Simulation summary

Q: What does GGA-PBEsol give for wurtzite zinc telluride (-0.75% uniaxial strain along [11-20])?
A: The lowest optical phonon at the zone centre (negative if imaginary) is 41.33 cm⁻¹, the mean lattice thermal conductivity at 300 K is 17.71 W/(m K), the lattice thermal conductivity across the c axis at 300 K is 17.57 W/(m K), the lattice thermal conductivity along the c axis at 300 K is 18.00 W/(m K) and the mean lattice thermal conductivity at 300 K with a single isotope of each element is 18.38 W/(m K).
Experimentally, unstrained ZnTe (F-43m) has a thermal conductivity of 18 W/(m K) (300 K). Experimentally, unstrained ZnTe (cubic, F-43m) has a thermal conductivity of 0.18 W/(cm K) (300 K).

Q: What does GGA-PBEsol give for MgCo3Al2 in P4/mmm?
A: The lowest optical phonon at the zone centre (negative if imaginary) is 155.3 cm⁻¹, the resistivity from phonons at 300 K (in the basal plane) is 4.167 μΩ cm, the resistivity from phonons at 300 K (along c) is 5.101 μΩ cm, the electron-phonon coupling constant λ is 0.068 and the electrons' mean free path at 300 K is 33.94 nm.

Q: What does PBEsol+U+SOC give for Zn2SiO4 in Fd-3m?
A: The lowest optical phonon at the zone centre (negative if imaginary) is 96.35 cm⁻¹.

Task: estimate the PET-MAD-S 1.6 (machine-learned potential) result for Sr2AuAs in R-3m.
Answer: lowest optical phonon at the zone centre (negative if imaginary) 52.76 cm⁻¹

Q: What does PET-OMat-S (machine-learned potential) give for ZrPd5 in Cmmm?
A: The lowest optical phonon at the zone centre (negative if imaginary) is 109.9 cm⁻¹.

Task: estimate the GGA-PBEsol result for TiTaSb in I4/mmm.
Answer: lowest optical phonon at the zone centre (negative if imaginary) 95.55 cm⁻¹

Task: estimate the GGA-PBEsol result for Zn3Al in C2/m (+2% biaxial strain in the (010) plane, other dimensions held).
Answer: lowest optical phonon at the zone centre (negative if imaginary) 73.86 cm⁻¹

Q: What does MACE-MPA-0 (machine-learned potential) give for V6C3N in R3?
A: The lowest optical phonon at the zone centre (negative if imaginary) is 185.9 cm⁻¹.